{"compound": "RbY2CuS4", "space_group": "Cmcm", "method": "r2SCAN+rVV10", "volume [Å³/atom]": 23.0}
{"compound": "Nb3Mo3Co7", "space_group": "R3m", "method": "MACE-MPA-0 (machine-learned potential)", "volume [Å³/atom]": 13.1}
{"compound": "fluorite-type cobalt disilicide", "system": "-2.25% biaxial strain in the (110) plane", "method": "DFT-r2SCAN", "volume [Å³/atom]": 12.3, "observed": "unstrained CoSi2 (Fm-3m): volume 12.87 Å³/atom (diffraction)"}
{"compound": "Ga2AlN3", "space_group": "Immm", "method": "PET-MAD-S 1.6 (machine-learned potential)", "volume [Å³/atom]": 9.0}
{"compound": "FePtNi2", "space_group": "Pmmm", "system": "+1.6% biaxial strain in the (001) plane", "method": "EAM (force field)", "volume [Å³/atom]": 11.7}
{"compound": "CuCo2InO4", "space_group": "C2/m", "system": "+1% biaxial strain in the (001) plane", "method": "DFT-PBEsol", "volume [Å³/atom]": 10.7}
{"compound": "Pr2NiPtO6", "space_group": "P2_1/c", "method": "PBE+U", "volume [Å³/atom]": 12.6}
{"compound": "Ba2CuO2Cl", "space_group": "R-3m", "method": "DFT-PBEsol", "volume [Å³/atom]": 24.2, "observed": "volume 24.99 Å³/atom (diffraction)"}
{"compound": "anyuiite (AuPb2)", "method": "MACE-MPA-0 (machine-learned potential)", "volume [Å³/atom]": 26.9, "observed": "volume 25.13 Å³/atom (diffraction)"}
{"compound": "Mg2LaTaO6", "space_group": "R-3", "system": "-2% biaxial strain in the (0001) plane", "method": "MACE-MPA-0 (machine-learned potential)", "volume [Å³/atom]": 12.8}
{"compound": "Ruddlesden-Popper Sr2TiO4", "space_group": "I4/mmm", "method": "DFT-PBEsol", "volume [Å³/atom]": 13.4, "observed": "volume 13.58 Å³/atom (diffraction)"}
{"compound": "ordered In0.25Ga0.75Se0.75S0.25", "space_group": "P3m1", "system": "+2% biaxial strain in the (0001) plane", "method": "PET-OMat-S+D3(BJ) (machine-learned potential)", "volume [Å³/atom]": 25.6}
{"compound": "zinc-blende MnN", "space_group": "F-43m", "method": "PET-OMat-S (machine-learned potential)", "volume [Å³/atom]": 10.0}
{"compound": "TiNb2MoN4", "space_group": "P-3m1", "system": "-1.5% biaxial strain in the (0001) plane", "method": "PET-OMat-S (machine-learned potential)", "volume [Å³/atom]": 10.3}
{"compound": "ferroelectric LiNbO3", "space_group": "R3c", "method": "DFT-PBE", "volume [Å³/atom]": 10.9, "observed": "volume 10.62 Å³/atom (293 K, diffraction)"}
{"compound": "CsY2CuS4", "space_group": "Cmcm", "method": "PET-MAD-S 1.6 (machine-learned potential)", "volume [Å³/atom]": 24.3}
{"compound": "Zn2AsBr", "space_group": "P3m1", "method": "PET-OMat-S (machine-learned potential)", "volume [Å³/atom]": 27.5}
{"compound": "zincblende Si0.5Ge0.5", "method": "rSCAN", "volume [Å³/atom]": 21.4}
{"compound": "2H-cuprous aluminate", "space_group": "P6_3/mmc", "method": "DFT-PBE", "volume [Å³/atom]": 10.3, "observed": "volume 9.99 Å³/atom (diffraction)"}
{"compound": "Ta4Nb2N3", "space_group": "C2/m", "method": "MACE-MPA-0 (machine-learned potential)", "volume [Å³/atom]": 13.7}
{"compound": "ordered PbTe0.5S0.5", "space_group": "Fmmm", "method": "PET-OMat-S (machine-learned potential)", "volume [Å³/atom]": 29.8}
{"compound": "In2AlAs3", "space_group": "I-4m2", "system": "-3.6% biaxial strain in the (110) plane", "method": "PET-OMat-S (machine-learned potential)", "volume [Å³/atom]": 26.4}
{"compound": "TaNbTe8", "space_group": "P422", "method": "DFT (LDA)", "volume [Å³/atom]": 28.6}
{"compound": "monoclinic copper germanium sulfide", "space_group": "Cc", "method": "DFT (LDA)", "volume [Å³/atom]": 17.5}